Computed values

Formula, Symmetry, System, Functional, Remark, Result, lab value
Co₄HfZrSi₄, C2/m, (010)-plane biaxial strain: +1%, r2SCAN meta-GGA, -, volume 13.3 Å³/atom, -
La₂Si₃O₉, P6₃/m, -, MACE-MPA-0+D3(BJ) (machine-learned potential), -, volume 14.4 Å³/atom, -
breithauptite (NiSb), P63/mmc, -, DFT (PBEsol), -, volume 16.8 Å³/atom, volume 17.28 Å³/atom (diffraction)
BaSnTi₂O₆, I4mm, -, optB86b-vdW, doubtful, mean electron mass 1.08 m_e, -
Hf₄Co₇Ge₆, Im3̄m, (001)-plane biaxial strain: -1.5%, PET-MAD-S 1.6 (machine-learned potential), -, volume 13.6 Å³/atom, -
B2 TiPt, Pm-3m, -, r2SCAN+rVV10, -, density of states within about 0.2 eV of the Fermi level 1.248 states/eV per atom; mean Fermi velocity 4.267 10⁵ m/s, -
GeSi₅, Pmma, -0.8% strain applied along the [010] axis, HSE06@PBE, -, calculated smallest direct gap 1.202 eV, -
GaAlN2, Pmmn, -, MACE-MPA-0 (machine-learned potential), -, energy of formation -0.62 eV/atom, -
demicheleite-(I) (BiSI), Pnma, -, PBE+D3(BJ), -, lowest optical phonon at the zone centre (negative if imaginary) 26.35 cm⁻¹; mean electronic relative permittivity 10.41; long-wavelength refractive index (mean over directions) 3.226, -
InGaO3, Cm, -3% uniaxial strain along [010], DFT (PBEsol), -, "energy relative to the unstrained cell 7.975 meV/atom; uniaxial stress, positive in tension -7.010 GPa", -
In₄PAsSb₂, R3m, (0001)-plane biaxial strain: +2%, DFT (PBEsol), doubtful, density of states within about 0.2 eV of the Fermi level 0.052 states/eV per atom, -
ordered ZnS₀.₅Se₀.₅, Pmn2₁, (010)-plane biaxial strain: +1.6%, HSE06@PBE, -, calculated smallest direct gap 2.566 eV, -
As₂I₂F₁₁, C2, -, r2SCAN+D3(BJ), -, density 4.259 g/cm³; mean distance to the nearest neighbour 1.857 Å; lattice constant a 12.55 Å; lattice constant b 8.264 Å; lattice constant c 4.873 Å; β of the conventional cell 109.0 °, -
zinc-blende cadmium oxide, -, -, MACE-MPA-0 (machine-learned potential), -, bulk modulus 89 GPa, "CdO (halite, Fm-3m): bulk modulus 148 GPa (static compression)"
Rb₃FeO₃, C2/m, -, PBE+U, -, largest spin moment on one atom 4.130 μB, -
CuGeAlAs₂, Pmmm, -, SevenNet-l3i5 (machine-learned potential), -, lowest optical phonon at the zone centre (negative if imaginary) -49.36 cm⁻¹, -
K5AuAs2, P63/mmc, +1.6% biaxial strain in the (10-10) plane, DFT (PBEsol), doubtful: the gap is so narrow that the bands may be inverted, mean electron mass 0.22 m_e, -
InSb, Pmmn, -, revPBE+D3(BJ), -, volume 27.3 Å³/atom, InSb (F-43m): volume 33.85 Å³/atom (diffraction)
AuCuSn₂, P3̄m1, -2.4% strain applied along the [0001] axis, DFT (PBE), -, volume 21.5 Å³/atom, -
h-barium titanate, -, under +6.75% shear between [0001] and [11̄00], PET-OMAD-S (machine-learned potential), -, energy relative to the unstrained cell 12.26 meV/atom; shear stress 4.483 GPa, -
Ga₃PNSb, P3m1, -, DFT (PBEsol), -, volume 19.6 Å³/atom, -
MgCdSnGeO₆, R3, -1% strain applied along the [11̄00] axis, r2SCAN meta-GGA, -, hole mass (harmonic mean over directions) 1.892 m_e, -
ordered GeS₁.₅Se₀.₅, P3m1, at the lattice parameters of Pt₂S₃Se, optB88-vdW, -, density of states within about 0.2 eV of the Fermi level 0.178 states/eV per atom, -
Ru₂Co, C2/c, -, DFT-LDA, -, energy of formation 0.06 eV/atom, -
HfNb₂TaC₄, R3m, -, DFT (PBEsol), -, volume 11.3 Å³/atom, -
Ge3Si, P-4m2, -, GFN1-xTB (tight binding), -, bulk modulus 72 GPa, -
ZrSnS₄, I4̄, -, MACE-MPA-0 (machine-learned potential), doubtful: it relaxed to a cell whose proportions differ from the given one's by over 8%, shear modulus (Hill average) 3.07 GPa; Young's modulus (Hill average) 7.73 GPa; elastic constant C11 10.84 GPa; elastic constant C12 -2.10 GPa; elastic constant C13 6.86 GPa; elastic constant C33 18.05 GPa, -
TaVO₅, Pmm2, at the lattice parameters of TaNbO₅, DFT (PBEsol), -, calculated smallest direct gap 0.900 eV, -
La₃FeAl₂O₉, P4/mmm, +3% strain applied along the [001] axis, DFT (PBE), -, "density of states within about 0.4 eV of the Fermi level 0.158 states/eV per atom; spin polarisation near the Fermi level -47.62 %; uniaxial stress, positive in tension 3.142 GPa", -
ditantalum nitride (Ta₂N), P3̄1m, -, DFT (PBEsol), -, density 15.86 g/cm³; mean distance to the nearest neighbour 2.139 Å; lattice constant a 5.267 Å; lattice constant c 4.916 Å; mean distance from the Ta site to its 3 nearest neighbours 2.146 Å, "a = 5.285, c = 4.919 Å (β); Ta2N (P63/mmc): density 15.6 g/cm³ (300 K, bulk material)"
MoSeTe, P6̄m2, -, optB88-vdW, -, hole mass (harmonic mean over directions) 1.082 m_e, -
Au₂CdGeO₄, P3̄m1, -, PBE+D3, -, calculated band gap 0.00 eV, -